Computed values

## B2 AuZn (Pm-3m)
MACE-MPA-0 (machine-learned potential) results
bulk modulus B$_0$: 119 GPa
measured: bulk modulus 138.4 GPa (single crystal, from measured elastic constants)

## AuCd$_3$ (Pm$\bar{3}$m, No. 221)
PBEsol results
bulk modulus B$_0$: 89 GPa

## ZnTiCO (R3m, No. 160)
PBE results
bulk modulus B$_0$: 90 GPa

## Cu$_2$GaN$_2$I (I$\bar{4}$m2, No. 119)
SevenNet-l3i5 (machine-learned potential) results
bulk modulus B$_0$: 114 GPa

## NbRu2Co3 (P3m1)
MACE-MPA-0 (machine-learned potential) results
bulk modulus B$_0$: 204 GPa

## ZnO
PBE+D3(BJ) results
bulk modulus B$_0$: 134 GPa
measured: bulk modulus 143 GPa (hexagonal, polycrystal, 293 K)

## B3 AlP, fixed GaP cell
PBEsol results
bulk modulus B$_0$: 94 GPa
measured: unstrained AlP (F-43m): bulk modulus 95 GPa

## RuPdCo2Ge4 (Pm)
PET-OMat-S (machine-learned potential) results
bulk modulus B$_0$: 148 GPa

## B1 ScS
PBE results
bulk modulus B$_0$: 100 GPa

## wurtzite CdTe (P63mc)
LDA results
bulk modulus B$_0$: 45 GPa
measured: CdTe (zincblende, F-43m): bulk modulus 42 GPa

## FeCoNi (P3m1, No. 156)
PET-OMat-S (machine-learned potential) results
bulk modulus B$_0$: 168 GPa
measured: FeCoNi (alloy, Fm-3m): bulk modulus 177 GPa (from single-crystal sound velocities)

## InGaAlP$_3$ (P3m1, No. 156)
PET-OMat-S (machine-learned potential) results
bulk modulus B$_0$: 71 GPa

## Co (Fm$\bar{3}$m, No. 225)
MACE-MPA-0 (machine-learned potential) results
bulk modulus B$_0$: 206 GPa
measured: bulk modulus 187 GPa (fcc)

## Cd$_2$SnS$_2$Se (P3m1, No. 156)
PBE results
bulk modulus B$_0$: 29 GPa

## LiInSe$_2$ (P$\bar{4}$m2, No. 115)
PBEsol results
bulk modulus B$_0$: 36 GPa

## Cu4VO4 (I-4)
PET-OMat-S (machine-learned potential) results
bulk modulus B$_0$: 106 GPa